Compound & Symmetry & System & Functional & Remark & Result & measured \\
\hline
ZrHf₃O₈ & Pmm2 & neutral antisite Zr on the Hf sublattice (Zr_{Hf}) (site 1 of 2), simulation box of 24 atoms & HSE06@PBE & - & computed maximum bandgap in the neighbourhood of the Fermi energy 6.325 eV; computed electronic gap between occupied and empty levels 6.325 eV & - \\
Sn₃TiO₈ & C222 & - & AM05 & - & computed electronic band gap 2.40 eV & - \\
AlInScN₃ & P3m1 & neutral interstitial H (Hᵢ), simulation box of 24 atoms & GGA-PBE & - & largest host-atom relaxation distance 0.158 angstrom & - \\
Ca₂P(11-20) surface & R-3m & film thickness 18.7 Å & GGA-PBEsol & - & vacuum work function 2.96 eV & - \\
SnAuLu & F-43m & - & GGA-PBE & - & highest zone-center phonon frequency of the computed cell 150.8 1/cm & - \\
BaCsI₃ & Pnma & - & WC & - & E_form -2.11 eV atom⁻¹ & - \\
Sn₂Ge₆TeSSe₆ & Cm & - & GGA-PBE & doubtful: it includes the strain energy of another functional's geometry & enthalpy of mixing ΔH_mix from the Pm end members SnGe₃SSe₃ and SnGe₃TeSe₃ 1.820 meV atom⁻¹ & - \\
SnHfS₄ & C2/m & - & rev-vdW-DF2 & - & cell parameter a 13.25 angstrom; cell length b 3.642 angstrom; lattice constant c 6.387 angstrom; mass density 5.170 g cm⁻³; average distance from each atom to its closest neighbor 2.557 angstrom; lattice angle β of the conventional cell 117.5 degrees & - \\
CoNiCd2Sb8 & P-1 & - & SevenNet-l3i5 (machine-learned potential) & - & E_form -0.07 eV atom⁻¹ & - \\
In₄AsSb₃ & R3m & neutral Sb vacancy (V_{Sb}) (site 3 of 3), simulation box of 32 atoms & GGA-PBEsol & - & mean outward displacement of first-shell atoms from the defect site -0.301 angstrom; largest host-atom relaxation distance 1.026 angstrom & - \\
SnAgSe₂ & R-3m & Pb substitutional on Sn (Pb_{Sn}), Pb doping level: 25% & GGA-PBE & - & cell parameter a 4.094 angstrom; lattice constant c 19.75 angstrom; average distance from the dopant site to its 6 nearest neighbors 2.982 angstrom; relative variation of the volume per atom 1.309 % & - \\
NiPtGe₂ & P2₁/m & - & GGA-PBE & - & mean density of states in a window of roughly ±0.2 eV centred on E_F 0.367 states/eV per atom & - \\
3R-MoSSe & - & - & HSE06@PBE & - & computed minimum direct band gap 2.167 eV & - \\
orthorhombic PbF₂ & - & Bi substitutional on Pb (Bi_{Pb}), on 1 of 8 sublattice sites & GGA-PBE & - & cell parameter a 6.579 angstrom; cell length b 3.954 angstrom; lattice constant c 7.826 angstrom; average distance from the dopant site to its 7 nearest neighbors 2.421 angstrom; relative variation of the volume per atom 0.341 % & - \\
tetragonal rutile SnO₂(001) surface & - & film thickness 8.0 Å & PBE0@PBE & - & computed minimum direct band gap 2.955 eV & SnO2 (P42/mnm): band gap = 3.5 eV (n-type electrode) \\
tetragonal Fe₂BaAs₂(100) surface & I4/mmm & film thickness 7.8 Å & RPBE & doubtful & vacuum work function 3.01 eV & Fe2BaAs2 (122-type iron arsenide, I4/mmm): work function = 1.8 eV ((001) face, photoemission spectroscopy) \\
SnC & P63mc & neutral Sn vacancy (site 1 of 3), 36-atom cell, Sn-rich & r2SCAN meta-GGA & doubtful & ΔE_f 5.96 eV & - \\
NbTiN₂(11-20) surface & P-6m2 & film thickness 7.4 Å & PW91 & doubtful: it includes the strain energy of another functional's geometry & surface energy per unit area 2.78 J/m² & - \\
B₂NAs(010) surface & C2/m & film thickness 6.6 Å & r2SCAN meta-GGA & - & computed minimum direct band gap 0.469 eV & - \\
fcc Ca(110) surface & Fm-3m & film thickness 9.6 Å & PBE+D3(BJ) & - & mean density of states in a window of roughly ±0.2 eV centred on E_F 1.465 states/eV per atom & - \\
PtHfS₂Se₂ & Pm & - & DFT-LDA & - & electron effective mass 0.40 m0 & - \\
AuAsTe₂(11-20) surface & P3m1 & film thickness 9.4 Å & GGA-PBEsol & doubtful & mean density of states in a window of roughly ±0.2 eV centred on E_F 0.125 states/eV per atom & - \\
Ti2Mo3 & C2/m & (100) surface, 12.7 Å film & RPBE & - & mean density of states in a window of roughly ±0.2 eV centred on E_F 1.143 states/eV per atom & - \\
NiCoBr₄ & C2/m & two-dimensional structure, 2-layer-thick film & DFT-LDA & - & maximum atom-resolved spin moment 2.264 Bohr magnetons & - \\
CuCoMn₂Sb₂ & R3m & neutral Mn vacancy (V_{Mn}) (4-fold site), simulation box of 24 atoms & GGA-PBE & - & mean outward displacement of first-shell atoms from the defect site 0.000 angstrom; largest host-atom relaxation distance 0.108 angstrom & - \\
GeSiO₄ & I4₁md & - & rigid-ion Morse (force field) & - & volume 8.9 Å³/atom & - \\
Pd₂GeSi & P2₁/m & Zn substitutional on Si (Zn_{Si}), Zn doping level: 12.5% & GGA-PBEsol & - & cell parameter a 5.700 angstrom; cell length b 3.409 angstrom; lattice constant c 6.252 angstrom; average distance from the dopant site to its 8 nearest neighbors 2.635 angstrom; relative variation of the volume per atom -0.040 % & - \\
Al₂FeB₆ & R-3m & - & DFT-LDA & doubtful: it includes the strain energy of another functional's geometry & E_form -0.09 eV atom⁻¹ & - \\
NaCl-type HfC(001) surface & - & film thickness 11.4 Å & GGA-PBE & - & vacuum work function 3.92 eV & HfC (Fm-3m): work function = 3.47 eV (298 K) \\
ZnHgSe₂(11-20) surface & P3m1 & film thickness 8.3 Å & HSE06 hybrid DFT & - & computed minimum direct band gap 2.073 eV & - \\
zinc-blende CdSe(110) surface & F-43m & film thickness 11.0 Å & HSE06@PBE & - & computed electronic band gap 1.96 eV & bulk CdSe (sphalerite, F-43m): band gap = 1.7 eV (300 K, direct) \\
3R-NbSe2 & R3m & - & GGA-PBEsol & doubtful: it includes the strain energy of another functional's geometry & E_form -0.89 eV atom⁻¹ & - \\